{"formula": "Ti", "sg": "Fm-3m, #225", "xc": "DFT (PBEsol)", "longitudinal wave velocity of the polycrystalline aggregate [km/s]": 5.867, "v_t (polycrystal) [km/s]": 2.792, "elastic Debye temperature θ_D [K]": 365.9, "measured": "Ti (P63/mmc): longitudinal speed of sound 6.07 km/s (polycrystal, 295 K), transverse speed of sound 3125 m/s (298 K), Debye temperature 430 K (approximate)"}
{"formula": "Al3In2N8Sc3", "sg": "C2/m, #12", "case": "C2/m configuration, 33% heteroatomic pairs", "xc": "DFT (PBEsol)", "formation enthalpy [eV per atom]": -1.1}
{"formula": "Co3Fe4Ni", "sg": "I4/mmm, #139", "case": "(100) in-plane biaxial strain of +2.4%", "xc": "DFT (PBE)", "mean density of states in a window of roughly ±0.2 eV centred on E_F [states/eV per atom]": 1.046, "DOS spin polarization near E_F [%]": -69.97, "highest spin moment of any atom [Bohr magnetons]": 2.829, "E_strain [meV/atom]": 13.05, "mean biaxial stress (tension positive) [GPa]": 7.221}
{"formula": "Co5Fe6Ni", "sg": "Cmmm, #65", "case": "(001) in-plane biaxial strain of -0.5%", "xc": "EAM (force field)", "cell volume per atom [Å3/atom]": 11}
{"formula": "Al2O6SrTi", "sg": "P4/mmm, #123", "xc": "MACE-MPA-0 (machine-learned potential)", "stiffness matrix element C44 [GPa]": 89.60, "ν (Hill average)": 0.262, "longitudinal wave velocity of the polycrystalline aggregate [km/s]": 8.311, "v_t (polycrystal) [km/s]": 4.724, "elastic Debye temperature θ_D [K]": 722.6}
{"formula": "BCo", "sg": "Pnma, #62", "case": "-1% [100] uniaxial strain", "xc": "DFT (PBE)", "calculated E_gap [eV]": 0.0, "measured": "unstrained BCo (Pnma): band gap 0 eV (a metal, no gap)"}
{"formula": "Ta2Co3Ag", "sg": "R-3m", "xc": "MACE-MPA-0 (machine-learned potential)", "remark": "without LO-TO splitting", "highest-frequency Γ mode without LO–TO splitting [cm^-1]": 344}
{"formula": "ordered Ge0.5Si1.5C3", "sg": "Cm, #8", "case": "under biaxial strain of +2.4% in the (010) plane, other dimensions fixed", "xc": "DFT (r2SCAN)", "mean density of states in a window of roughly ±0.2 eV centred on E_F [states/eV per atom]": 0.119, "mean biaxial stress (tension positive) [GPa]": 10.54}
{"formula": "SnHfO4", "sg": "I41/a", "xc": "DFT (PBEsol)", "remark": "doubtful", "c [Å]": 10.49, "mean Hf-site bond distance (CN = 4) [Å]": 2.115}
{"formula": "HgBr", "sg": "P63mc", "xc": "PET-OMAD-S (machine-learned potential)", "remark": "doubtful: it includes the strain energy of another functional's geometry", "formation enthalpy [eV per atom]": -0.2, "measured": "Hg2Br2 (I4/mmm): formation enthalpy -209 kJ/mol (298 K)"}
{"formula": "Hf2N6NbTi3", "sg": "C2/m, #12", "case": "(001) in-plane biaxial strain of +1%", "xc": "DFT (r2SCAN)", "cell volume per atom [Å3/atom]": 11}
{"formula": "rutile GeO2", "sg": "P4_2/mnm, #136", "xc": "DFT-LDA", "calculated minimum direct energy gap [eV]": 1.724, "measured": "band gap 4.68 eV (rutile)"}
{"formula": "NbVO5", "sg": "Cm", "case": "+6.75% shear strain between [010] and [100]", "xc": "hybrid DFT (HSE06)", "calculated E_gap [eV]": 3.1}
{"formula": "MgHgS2", "sg": "P4/mmm", "xc": "DFT (r2SCAN)", "stiffness matrix element C13 [GPa]": 63.46, "stiffness matrix element C33 [GPa]": 105.7, "stiffness matrix element C44 [GPa]": 34.70}
{"formula": "ordered Hf0.5Zr0.5N", "sg": "P4/mmm, #123", "case": "(001) in-plane biaxial strain of +1.6%", "xc": "DFT (PBE)", "remark": "without LO-TO splitting", "highest-frequency Γ mode without LO–TO splitting [cm^-1]": 505}
{"formula": "PbSi3Sn4", "sg": "Pmm2, #25", "xc": "LAK", "remark": "doubtful: it includes the strain energy of another functional's geometry", "formation enthalpy [eV per atom]": 0.2}
{"formula": "monoclinic O2Zr", "xc": "DFT (PBE)", "mean Zr-site bond distance (CN = 7) [Å]": 2.175}
{"formula": "ordered Ga0.5In1.5O3", "sg": "Cm, #8", "xc": "DFT (PBE)", "ρ_calc [g/cm^3]": 6.383, "average nearest-neighbor distance ⟨d_NN⟩ [Å]": 2.033, "unit cell dimension a [Å]": 11.63, "b [Å]": 3.299, "c [Å]": 7.183, "lattice parameter β (conventional cell) [degrees]": 105.6}
{"formula": "ordered Mg0.5Zn0.5Te", "sg": "P3m1, #156", "case": "(0001) in-plane biaxial strain of +1.6%", "xc": "DFT (PBEsol)", "E_strain [meV/atom]": 3.532, "mean biaxial stress (tension positive) [GPa]": 1.166}
{"formula": "Cd3MnO4", "sg": "Pm-3m, #221", "xc": "MACE-MPA-0 (machine-learned potential)", "G_H [GPa]": 46.25, "E_VRH [GPa]": 124.3, "max. Γ phonon freq. (computed cell) [cm^-1]": 453.2, "ν (Hill average)": 0.343, "longitudinal wave velocity of the polycrystalline aggregate [km/s]": 5.191, "v_t (polycrystal) [km/s]": 2.535}
{"formula": "NaO2STa", "sg": "P4/mmm, #123", "case": "(110) in-plane biaxial strain of -2%", "xc": "DFT (r2SCAN)", "E_strain [meV/atom]": 11.16, "mean biaxial stress (tension positive) [GPa]": -5.863}
{"formula": "CoH3Sn", "sg": "Cmcm, #63", "xc": "MACE-MPA-0 (machine-learned potential)", "formation enthalpy [eV per atom]": 0.1}
{"formula": "perovskite-type BRh3Y", "sg": "Pm-3m, #221", "xc": "PET-OMat-S (machine-learned potential)", "formation enthalpy [eV per atom]": -0.8}
{"formula": "AlSb", "sg": "F-43m", "case": "on the lattice of GaSb", "xc": "vdW-DF2", "calculated minimum direct energy gap [eV]": 0.508, "measured": "unstrained AlSb (zincblende, F-43m): smallest direct gap 2.3 eV (0 K, at zone centre)"}